{"formula": "CaTl2Br4", "sg": "C2/m", "case": "(100) surface, 18.3 Å film", "xc": "PBEsol", "calculated direct band gap [eV]": 3.297}
{"formula": "BiAgSrBa(110)", "sg": "No. 216", "case": "film 8.6 angstroms in thickness", "xc": "HSEsol", "remark": "doubtful", "calculated direct band gap [eV]": 0.455}
{"formula": "InCdSbSe", "case": "(11-20) film, thickness ≈ 9 Å, indices referred to the ordered cell", "xc": "r2SCAN", "calculated direct band gap [eV]": 1.461}
{"formula": "ScVO4", "sg": "P2/c", "case": "(010) surface, 15.6 Å film", "xc": "HSE06", "calculated direct band gap [eV]": 3.836, "measured": "bulk ScVO4 (I41/amd): optical gap = 3.49 eV (77 K, lowest band of the luminescence excitation spectrum)"}
{"formula": "NbNaKOF5", "sg": "No. 129", "xc": "PBEsol", "calculated direct band gap [eV]": 4.607}
{"formula": "LuRb3F6(010)", "sg": "No. 12", "case": "film 6.6 angstroms in thickness", "xc": "HSE06", "calculated direct band gap [eV]": 7.063}
{"formula": "YSeF(11-20)", "sg": "No. 194", "case": "film 7.9 angstroms in thickness", "xc": "rev-vdW-DF2", "calculated direct band gap [eV]": 2.133}
{"formula": "Hf3S4SeTe", "sg": "No. 8", "xc": "HSE12s", "calculated direct band gap [eV]": 0.856}
{"formula": "LiSeAsS", "sg": "Cm", "case": "(010) surface, 10.6 Å film", "xc": "HSEsol", "calculated direct band gap [eV]": 1.512}
{"formula": "SnPb3MgS5(11-20)", "sg": "No. 160", "case": "film 8.1 angstroms in thickness", "xc": "HSE06", "remark": "doubtful: the cells may differ in a second way, such as a distortion that only some of them made, so their differences needn't come from the stated change", "calculated direct band gap [eV]": 2.149}
{"formula": "AlAgTe2", "sg": "No. 31", "xc": "HSE06", "calculated direct band gap [eV]": 0.772, "measured": "AlAgTe2 (I-42d): band gap = 2.27 eV (300 K, room-temperature measurement quoted from Tell et al.)"}
{"formula": "AgScSe2(10-10)", "sg": "No. 164", "case": "film 6.7 angstroms in thickness", "xc": "LAK", "calculated direct band gap [eV]": 1.787}